compound; space group; method; result; lab value
KLi6IrO6; No. 166; r2SCAN; "dω_max/dP 7.8 cm-1/GPa; Grüneisen parameter γi of the highest-wavenumber mode 1.17; min. Grüneisen γ (modes ≥ 50 cm-1) -2.5; K 101 GPa"; -
InMo3Se3; P63/m; r2SCAN; "dω_max/dP 1.9 cm-1/GPa; Grüneisen parameter γi of the highest-wavenumber mode 0.20; min. Grüneisen γ (modes ≥ 50 cm-1) 0.02; K 30 GPa"; -
L12 Pd3Sn; Pm-3m; r2SCAN; "dω_max/dP 3.2 cm-1/GPa; Grüneisen parameter γi of the highest-wavenumber mode 2.66; min. Grüneisen γ (modes ≥ 50 cm-1) 2.66; K 167 GPa"; -
MnFe7; No. 139; r2SCAN; "dω_max/dP 2.5 cm-1/GPa; Grüneisen parameter γi of the highest-wavenumber mode 1.44; min. Grüneisen γ (modes ≥ 50 cm-1) 1.3; K 165 GPa"; -
ZrVO4; C2/m; r²SCAN+U; "dω_max/dP 4.8 cm-1/GPa; Grüneisen parameter γi of the highest-wavenumber mode 0.74; K 137 GPa"; -
Ag2BeSiS4; I-4; r2SCAN; "dω_max/dP 9.3 cm-1/GPa; Grüneisen parameter γi of the highest-wavenumber mode 1.32; min. Grüneisen γ (modes ≥ 50 cm-1) 0.38; K 74 GPa"; -
MgCd3Te4; P-43m; r²SCAN+rVV10; "dω_max/dP 10.2 cm-1/GPa; Grüneisen parameter γi of the highest-wavenumber mode 1.70; min. Grüneisen γ (modes ≥ 50 cm-1) 1.3; K 42 GPa"; -
Ba2SrIrO6; No. 12; r2SCAN; "dω_max/dP 7.2 cm-1/GPa; Grüneisen parameter γi of the highest-wavenumber mode 1.07; min. Grüneisen γ (modes ≥ 50 cm-1) 0.23; K 113 GPa"; -
CaVO2; No. 166; r²SCAN+U; "dω_max/dP 3.7 cm-1/GPa; Grüneisen parameter γi of the highest-wavenumber mode 1.13; min. Grüneisen γ (modes ≥ 50 cm-1) 1.02; K 148 GPa"; -
BaCo2(AsO4)2; R-3; r²SCAN+U; "dω_max/dP 4.8 cm-1/GPa; Grüneisen parameter γi of the highest-wavenumber mode 0.29; min. Grüneisen γ (modes ≥ 50 cm-1) -0.1; K 55 GPa"; -
Sc5GeTe4; I4/m; r2SCAN; "dω_max/dP 3.5 cm-1/GPa; Grüneisen parameter γi of the highest-wavenumber mode 0.88; min. Grüneisen γ (modes ≥ 50 cm-1) -0.4; K 65 GPa"; -
MgMo2O7; P21/c; r2SCAN; "dω_max/dP 2.7 cm-1/GPa; Grüneisen parameter γi of the highest-wavenumber mode 0.07; K 25 GPa"; -
La3Ni; No. 62; r2SCAN; "dω_max/dP 4.5 cm-1/GPa; Grüneisen parameter γi of the highest-wavenumber mode 0.80; min. Grüneisen γ (modes ≥ 50 cm-1) -1.1; K 23 GPa"; -
ErAu3Al7; No. 167; r2SCAN; "dω_max/dP 5.8 cm-1/GPa; Grüneisen parameter γi of the highest-wavenumber mode 1.77; min. Grüneisen γ (modes ≥ 50 cm-1) 0.4; K 114 GPa"; -
Sr2Ca2SbAsO; I4mm; r²SCAN+rVV10; "dω_max/dP 14.3 cm-1/GPa; Grüneisen parameter γi of the highest-wavenumber mode 2.23; min. Grüneisen γ (modes ≥ 50 cm-1) 0.06; K 53 GPa"; -
Ca3Ga5; No. 63; r2SCAN; "dω_max/dP 6.0 cm-1/GPa; Grüneisen parameter γi of the highest-wavenumber mode 1.46; min. Grüneisen γ (modes ≥ 50 cm-1) 0.7; K 53 GPa"; -
ZnO; F-43m; r2SCAN; "dω_max/dP 5.3 cm-1/GPa; Grüneisen parameter γi of the highest-wavenumber mode 2.04; min. Grüneisen γ (modes ≥ 50 cm-1) 2.04; K 150 GPa"; ZnO (4-coordinated): bulk modulus 142.6 GPa
Co3C; No. 62; r2SCAN; "dω_max/dP 2.9 cm-1/GPa; Grüneisen parameter γi of the highest-wavenumber mode 1.18; min. Grüneisen γ (modes ≥ 50 cm-1) 0.91; K 249 GPa"; bulk modulus 237 GPa (synchrotron XRD in a diamond anvil cell)
SrAu2O4; No. 88; r2SCAN; "dω_max/dP 3.6 cm-1/GPa; Grüneisen parameter γi of the highest-wavenumber mode 0.60; min. Grüneisen γ (modes ≥ 50 cm-1) 0.4; K 105 GPa"; -
YPd; No. 63; r2SCAN; "dω_max/dP 3.8 cm-1/GPa; Grüneisen parameter γi of the highest-wavenumber mode 2.00; min. Grüneisen γ (modes ≥ 50 cm-1) 0.8; K 87 GPa"; -
SnMoF6; No. 12; r²SCAN+U; "dω_max/dP 3.3 cm-1/GPa; Grüneisen parameter γi of the highest-wavenumber mode 0.06; min. Grüneisen γ (modes ≥ 50 cm-1) -0.6; K 10 GPa"; -
hexagonal FeInO3; No. 194; r²SCAN+U; "dω_max/dP 5.8 cm-1/GPa; Grüneisen parameter γi of the highest-wavenumber mode 1.67; min. Grüneisen γ (modes ≥ 50 cm-1) 0.2; K 187 GPa"; -
orthorhombic OsB2; No. 59; r2SCAN; "dω_max/dP 3.7 cm-1/GPa; Grüneisen parameter γi of the highest-wavenumber mode 1.39; min. Grüneisen γ (modes ≥ 50 cm-1) 1.05; K 320 GPa"; bulk modulus 343 GPa (equation of state)
VFe4AlSi2; No. 166; r2SCAN; "dω_max/dP 2.6 cm-1/GPa; Grüneisen parameter γi of the highest-wavenumber mode 1.70; min. Grüneisen γ (modes ≥ 50 cm-1) 1.38; K 262 GPa"; -